Computed values

compound & symmetry & system & measured & theory & volume per atom [Å³/atom] \\
\hline
cubic V (vanadium) & Im-3m & - & volume = 13.73 Å³/atom (diffraction) & DFT-PBEsol & 13 \\
AlCu3 & Pmmm & - & - & SevenNet-l3i5 (machine-learned potential) & 12 \\
hexagonal AgSb & P-6m2 & - & - & DFT-PBEsol & 22 \\
trigonal Ga3P2N & P3m1 & - & - & DFT-PBEsol & 17 \\
4H hexagonal silver & - & - & volume = 18.04 Å³/atom (diffraction) & SCC-DFTB (tight binding) & 19 \\
trigonal VAlNAs & P3m1 & - & - & DFT-PBEsol & 16 \\
hexagonal close-packed lithium & - & - & volume = 21.34 Å³/atom (78 K, diffraction) & r2SCAN+D3(BJ) & 20 \\
2H-silicon carbide & P63mc & at 6 GPa & SiC (P63mc) at ambient pressure: volume = 10.34 Å³/atom (diffraction) & MEAM (force field) & 10 \\
ZnO (zinc oxide) & - & (0001)-plane biaxial strain: +1% & unstrained ZnO (P63mc): volume = 11.90 Å³/atom (293 K, diffraction) & MACE-MPA-0 (machine-learned potential) & 13 \\
B2 CuSc & - & - & volume = 17.26 Å³/atom (diffraction) & DFT-PBEsol & 17 \\
cubic WPtGe2 & Fm-3m & - & - & DFT-PBE & 16 \\
wurtzite boron phosphide & - & (11-20)-plane biaxial strain: -2.4% & unstrained BP (F-43m): volume = 11.68 Å³/atom (diffraction) & WC & 11 \\
L10 NiCu & - & - & - & DFT-PBEsol & 11 \\
trigonal La3CdHg2 & P-3m1 & - & - & PET-MAD-S 1.6 (machine-learned potential) & 30 \\
Ge3Si & P-4m2 & +4.5% uniaxial strain along [001] & - & MS2 & 23 \\
monoclinic CoAl5 & P2/m & - & - & DFT (r2SCAN) & 14 \\
cubic AuCuIn & F-43m & - & - & DFT-PBEsol & 20 \\
cubic Li2AgAl & F-43m & - & volume = 16.00 Å³/atom (diffraction) & rSCAN & 15 \\
tetragonal NbRuNiAl & P4mm & - & - & DFT-PBEsol & 14 \\
tetragonal Cd2ZnS2Se & I-4m2 & - & - & DFT-PBEsol & 24 \\
hexagonal ZnTe (zinc telluride) & P63/mmc & - & ZnTe (F-43m): volume = 28.22 Å³/atom (diffraction) & DFT-PBEsol & 23 \\
LuAuSn & F-43m & - & volume = 23.58 Å³/atom (diffraction) & DFT-PBEsol & 24 \\
tetragonal ZrAgCuAl & P4mm & - & - & SevenNet-0 (machine-learned potential) & 17 \\
HfSiC2 & P-4m2 & +1.5% biaxial strain in the (001) plane & - & vdW-DF-C09 & 13 \\